Computed values

* Ca3Ni4Sn4 in I-43m, neutral Ca-on-Sn antisite, 33-atom cell: HSE06 density of states within about 0.4 eV of the Fermi level 0.460 states/eV per atom
* Pt₄Pd₃Al in C2/m, no. 12: optB88-vdW density of states within about 0.4 eV of the Fermi level 0.947 states/eV per atom
* HfTaSe₃Te in P3m1, no. 156, neutral Se vacancy (VSe) (site 3 of 3), 24-atom cell: BEEF-vdW density of states within about 0.4 eV of the Fermi level 0.410 states/eV per atom
* Sr2Cu2CoO2S2 in I4/mmm: vdW-DF2 density of states within about 0.4 eV of the Fermi level 0.459 states/eV per atom, spin polarisation near the Fermi level -50.60 %, largest spin moment on one atom 1.106 μB [expt.: ordered moment = 3.81 μB (for Co, powder neutron diffraction)]
* ScZrTi₂P₂ in I4mm, no. 107, As at the P position (AsP) (next to 4 Sc, 4 Ti and 1 Zr), 1 in 10: mBEEF density of states within about 0.4 eV of the Fermi level 0.719 states/eV per atom
* La2Ni4GeSi3 in P-4m2: AM05 density of states within about 0.4 eV of the Fermi level 0.646 states/eV per atom
* FeNi3B2 in C2, Zn substituting for Ni (next to 4 B, 4 Fe and 7 Ni), 5.56% Zn: HSE06 density of states within about 0.4 eV of the Fermi level 0.286 states/eV per atom, spin polarisation near the Fermi level -22.99 %, net spin moment of the cell 17.73 μB, largest spin moment on one atom 2.903 μB
* AuSnSb in P3m1, no. 156, neutral Sb vacancy (VSb), 27-atom cell: PBEsol density of states within about 0.4 eV of the Fermi level 0.485 states/eV per atom
* Cu₇Al₆ in R3̄m, no. 166: HSE06 density of states within about 0.4 eV of the Fermi level 0.233 states/eV per atom
* ZrV3Mo2N6 in P3m1: revTPSS density of states within about 0.4 eV of the Fermi level 0.513 states/eV per atom
* FeCoNi4S8 in I-4m2, neutral Co interstitial, 28-atom cell: AM05 density of states within about 0.4 eV of the Fermi level 0.553 states/eV per atom
* IrNiCuAg₄ in Cm, no. 8: r2SCAN density of states within about 0.4 eV of the Fermi level 0.724 states/eV per atom, energy of mixing from IrNiCu5 and IrNiAg5 in the Cm structure 48.95 meV/atom